[DFT-PBEsol] Ni3Pt2Mo3Mn2 [P4/mmm, #123], (110) plane strained biaxially by -2%: atomic volume = 13.0 Å³/atom
[PET-MAD-S 1.6 (machine-learned potential)] 2H-GaCuO2 [P6_3/mmc, #194]: atomic volume = 10.9 Å³/atom; vs observed: GaCuO2 (R-3m): volume 11.32 Å³/atom (diffraction)
[DFT-PBEsol] ordered Ga0.2Al0.8P0.4As0.6 [I-4m2, #119]: atomic volume = 21.8 Å³/atom
[DFT (r2SCAN)] Mn3S2Te [P6_3mc, #186]: atomic volume = 25.4 Å³/atom
[DFT-PBEsol] ScPd2Ga4 [R-3m], +2% uniaxial strain along [11-20]: atomic volume = 16.5 Å³/atom
[optB88-vdW] SnLa2Br2 [R-3m, #166]: atomic volume = 36.2 Å³/atom
[DFT (r2SCAN)] lithium niobite (NbLiO2): atomic volume = 9.5 Å³/atom; vs observed: volume 9.66 Å³/atom (diffraction)
[DFT (r2SCAN)] Ru3Mo [Pmm2, #25]: atomic volume = 14.0 Å³/atom
[DFT-PBEsol] SnPb2SrTe4 [P4/mmm, #123]: atomic volume = 33.7 Å³/atom
[SevenNet-0 (machine-learned potential)] Be2Zn3S5 [R3m]: atomic volume = 17.9 Å³/atom
[DFT-PBEsol] Y2TeS [P63/mmc]: atomic volume = 23.9 Å³/atom
[DFT-PBEsol] Ag2SbGaSe4 [Ama2, #40] (remark: doubtful: it relaxed to a cell whose proportions differ from the given one's by over 8%): atomic volume = 26.9 Å³/atom
[DFT-PBEsol] Sb2GaP3 [Immm]: atomic volume = 19.8 Å³/atom
[rSCAN] PdGa [Pm-3m]: atomic volume = 14.5 Å³/atom; vs observed: PdGa (P213): volume 14.68 Å³/atom (295 K, diffraction)
[DFT-PBEsol] Mo3Sb [Pm-3n, #223]: atomic volume = 16.2 Å³/atom
[DFT-PBEsol] W3CrB4 [Imm2], -1.5% uniaxial strain along [100]: atomic volume = 9.7 Å³/atom